Simulation summary

Calculations on Mn2TiSe4 [P-1] with r2SCAN yield a mean atomic volume of 21 Å3/atom.

With MACE-MPA-0 (machine-learned potential), we obtain for CoRuPt2Ni6Al6 [Imm2, #44] a mean atomic volume of 13 Å3/atom.

Calculations on HfTiS3Se [P1] with rev-vdW-DF2 yield a mean atomic volume of 21 Å3/atom.

With LDA, we obtain for Se2O [C2, #5] a mean atomic volume of 17 Å3/atom.

With r2SCAN, we obtain for θ-Al2O3 [C2/m] a mean atomic volume of 9 Å3/atom. Experiment gives it a volume of 9.37 Å³/atom (diffraction).

With MACE-MPA-0 (machine-learned potential), we obtain for HfVTa4Si4 [P4/m] a mean atomic volume of 15 Å3/atom.

With SevenNet-0 (machine-learned potential), we obtain for α-HGaO2 [Pnma, #62] a mean atomic volume of 9 Å3/atom. In the lab, it shows a volume of 8.21 Å³/atom (303 K, diffraction).

Calculations on ordered BaSe0.8Te0.2 [Immm, #71] with r2SCAN yield a mean atomic volume of 38 Å3/atom.